Calculated properties

In experiments on CaZrO3 (Pm-3m), the volume is 12.99 Å³/atom (diffraction). With DFT-PBEsol, we obtain for CaZrO3 in No. 63 a V/N of 12.4 A^3/atom. Calculations on Mo4W5Ir3Pt3Al9 in No. 1 with DFT (r2SCAN) yield a V/N of 15.1 A^3/atom. With DFT (r2SCAN), we obtain for MnIrCoAl in F-43m a V/N of 12.7 A^3/atom. With PET-OMAD-S (machine-learned potential), we obtain for WPt in No. 51 a V/N of 15.1 A^3/atom. Calculations on Ba2NbN3 in No. 15 with DFT-PBEsol yield a V/N of 19.5 A^3/atom. With PET-MAD-S 1.6+D3(BJ) (machine-learned potential), we obtain for KSnFBr2 in No. 11 a V/N of 26.9 A^3/atom. With DFT-PBEsol, we obtain for MnFeCoPd in No. 99 a V/N of 12.1 A^3/atom. Calculations on LT-HfMo2O8 with SevenNet-0+D3(BJ) (machine-learned potential) yield a V/N of 18.2 A^3/atom. Calculations on YCuBC in No. 129 with DFT-PBEsol yield a V/N of 12.2 A^3/atom. Calculations on In2ZrCl6 in C2/m with PET-MAD-S 1.6 (machine-learned potential) (remark: doubtful) yield a V/N of 29.2 A^3/atom. With r2SCAN+D3(BJ), we obtain for Cs2LiAgCl4 in No. 99 a V/N of 29.4 A^3/atom. With rSCAN, we obtain for Cu2SeTe in No. 122 a V/N of 22.4 A^3/atom. In the lab, Sb (R-3m) shows a volume of 29.96 Å³/atom (4 K, diffraction). With DFT (r2SCAN), we obtain for rhombohedral Sb in R-3m a V/N of 31.6 A^3/atom. With EAM (force field), we obtain for FePd2Cu in No. 139 a V/N of 13.4 A^3/atom. With DFT-PBEsol, we obtain for Hf3TiRu2 in No. 38 a V/N of 17.1 A^3/atom. Calculations on Mg6Si2SO in No. 12 with MACE-MPA-0 (machine-learned potential) yield a V/N of 18.7 A^3/atom. With r2SCAN+rVV10+SOC, we obtain for LaPo in No. 225 a V/N of 36.1 A^3/atom. Calculations on RhNbO4 in No. 13 with MACE-MPA-0 (machine-learned potential) yield a V/N of 11.6 A^3/atom. With DFT (r2SCAN), we obtain for Y2Pt2GaSn2 in No. 1 a V/N of 21.2 A^3/atom. Calculations on Ni2AuCuN in No. 123 with SevenNet-0 (machine-learned potential) yield a V/N of 11.6 A^3/atom. With N12, we obtain for CaCu2Pd2Zn2 in No. 44 a V/N of 15.5 A^3/atom. With hybrid DFT (HSE06), we obtain for Ga3N2P in No. 5 a V/N of 13.9 A^3/atom. With DFT (r2SCAN), we obtain for Pd8Ni3Pt in No. 1 a V/N of 14.2 A^3/atom. Calculations on V2Mo2Si7Ge in No. 8 with DFT (r2SCAN) yield a V/N of 13.2 A^3/atom. Calculations on LaLu3Cr4C2Si4 in Amm2 with r2SCAN+rVV10 yield a V/N of 15.9 A^3/atom. Calculations on VRh2Ga in No. 123 with PET-OMat-S (machine-learned potential) yield a V/N of 13.9 A^3/atom. Calculations on Ba2SbSnP in No. 11 with PET-OMat-S (machine-learned potential) (remark: doubtful: it relaxed to a cell whose proportions differ from the given one's by over 8%) yield a V/N of 38.7 A^3/atom. Calculations on CoCu3Sn6 in No. 14 with DFT (r2SCAN) yield a V/N of 19.9 A^3/atom. With DFT-PBEsol, we obtain for MoFe2Al in No. 225 (remark: not the ground state) a V/N of 12.1 A^3/atom. With DFT (r2SCAN), we obtain for Cd2SiGePAs3 in No. 1 a V/N of 23.9 A^3/atom. Calculations on Rb2CaSn in No. 63 with optB88-vdW yield a V/N of 48.7 A^3/atom. Calculations on Rb2CdF4 in No. 139 with r2SCAN+rVV10 yield a V/N of 18.9 A^3/atom.